Simulation summary

InYFr2I6 (space group Fm-3m) by hybrid DFT (HSE06) => theoretical min. direct gap 3.282 eV
PtCuAl4 (space group R-3m) by DFT (r2SCAN) => electron-phonon resistivity at 300 K 7 μΩ·cm
Al4SeS5 (space group P1) by DFT (r2SCAN) => m_e* 0.55 m_0
kesterite Cu2ZnSnSe4 (space group I-4) by hybrid DFT (HSE06) => theoretical bandgap energy 0.9 eV [experimental value: band gap 1.0 eV (direct)]
CdHg3SeTe3 (space group R3m) by DFT (PBEsol) => c44 11.55 GPa, ν_H 0.358, longitudinal wave velocity of the polycrystalline aggregate 2.878 km s⁻¹, polycrystalline transverse sound velocity 1.354 km s⁻¹, Θ_D (elastic) 141.6 K
Au4MnSc (space group P4/mmm) by HSEsol => V/N 17 Å3/atom
CuIn2AsS2 (space group I-4m2) by DFT (PBEsol) (remark: without LO-TO splitting) => highest optical phonon frequency at Γ 302 cm-1
ZnAg3La4 (space group P4/mmm), at 8 gigapascals by hybrid DFT (HSE06) => DOS within ~0.2 eV of E_F 0.813 states/eV per atom
AlSc4CuTe8 (space group P-42m), in the unit cell of CuIn4AlTe8 by HSEsol => theoretical min. direct gap 1.645 eV
Al3P2As (space group P3m1), at 1 gigapascals by DFT (PBEsol) => V/N 21 Å3/atom
CuAgPt (space group I4mm) by DFT (r2SCAN) => electron-phonon resistivity at 300 K 3 μΩ·cm
BiAsO4 (space group Pbcn) by DFT (r2SCAN) (remark: without LO-TO splitting) => highest optical phonon frequency at Γ 819 cm-1
Ag4SrSb2 (space group R-3m), on the lattice of Ag4SrAs2 by hybrid DFT (HSE06) => theoretical bandgap energy 0.0 eV
antiperovskite Na3SeH by DFT (LDA) => theoretical bandgap energy 2.9 eV
InY2RbS4 (space group P-6m2), -2% biaxial strain parallel to (11-20) by optB88-vdW => V/N 26 Å3/atom
GaHfSc2C (space group P4/mmm) by PET-OMAD-S (machine-learned potential) => heat of formation -0.7 eV/atom
NiAs-type BiPt (space group P63/mmc) by hybrid DFT (HSE06) => V/N 23 Å3/atom [experimental value: volume 22.13 Å³/atom (diffraction)]
AlB3N4 (space group P-4m2), +3.6% biaxial strain in the (001) plane by B1WC => theoretical bandgap energy 4.2 eV
OCl2 (space group I41/amd) by evGW0@r2SCAN => theoretical bandgap energy 4.4 eV
Cs2NaInF6 (space group Fm-3m) by DFT (PBEsol) => theoretical min. direct gap 5.568 eV
GaZn2YMg (space group I-4m2) by DFT (LDA) => V/N 18 Å3/atom
Mg3Ba2Ge (space group R-3m) by DFT (PBEsol) => heat of formation -0.2 eV/atom
Ge3Sn6C (space group R3m) by DFT (PBEsol) => DOS within ~0.2 eV of E_F 0.155 states/eV per atom
GePb3 (space group I-42d) by DFT (LDA) => DOS within ~0.2 eV of E_F 0.160 states/eV per atom, G_Hill 18.64 GPa, Young's modulus E in the Hill approximation 48.47 GPa, c11 57.26 GPa, c12 32.15 GPa, c13 31.99 GPa
Hg2Zn3CdS5Se (space group Cm), +3.6% biaxial strain parallel to (001) by DFT (PBEsol) => theoretical bandgap energy 0.3 eV
rock salt GaTe (space group Fm-3m), sheared by +2.25% between the [001] and [110] axes by DFT (r2SCAN) (remark: without LO-TO splitting) => highest optical phonon frequency at Γ 76 cm-1 [experimental value: unstrained GaTe (C2/m): highest zone-centre phonon 284 cm⁻¹ (Raman scattering)]
AlNi (space group Pmmn) by SCAN+rVV10 => V/N 12 Å3/atom [experimental value: AlNi (Pm-3m): volume 11.96 Å³/atom (diffraction)]
ordered Zr1.5Ti0.5BiP (space group P3m1) by PBEsol+DMFT => largest long-lived d-shell local moment in the paramagnetic state 0.108 μ_B, largest instantaneous d-electron local moment 1.639 μ_B, ratio of the quasiparticle effective mass to the band mass 1.056
Sn8Cu2AuAg (space group I4/mmm) by DFT (PBEsol) => lowest ω_opt(Γ) (< 0 if imaginary) 47.22 cm-1
ScBa2O3 (space group Immm) by hybrid DFT (HSE06) => theoretical bandgap energy 0.0 eV
Al2SbBi (space group I-42d) by PET-MAD-S 1.6 (machine-learned potential) => V/N 31 Å3/atom
3R-CuLaO2 by DFT (PBEsol) => theoretical min. direct gap 2.387 eV